Simulation summary

1. WMoS4 [P-6m2]: HISS+SOC computed widest gap near the Fermi level 1.317 eV, computed gap between filled and empty levels 1.317 eV [experimental value: WMoS4 (alloy, P63/mmc): band gap 1.4 eV (photoluminescence at ambient conditions)]
2. CrMn2SbO6 [P21/c]: r2SCAN meta-GGA (remark: not the ground state) lattice constant a 5.219 Å, lattice constant b 5.371 Å, lattice constant c 9.182 Å [experimental value: a = 5.218, b = 5.371 Å (300 K, neutron powder diffraction, on the paper's own axes)]
3. PdNiGe2 [P21/m], (010) surface, 5.3 Å film: GGA-PBEsol work function 4.49 eV
4. Co3NiSiGe [Pmn21]: GGA-PBEsol density of states within about 0.4 eV of the Fermi level 0.874 states/eV per atom, spin polarisation near the Fermi level -22.33 %, shear modulus (Hill average) 95.27 GPa, Young's modulus (Hill average) 250.4 GPa, largest spin moment on one atom 0.588 μB, Poisson's ratio (Hill average) 0.314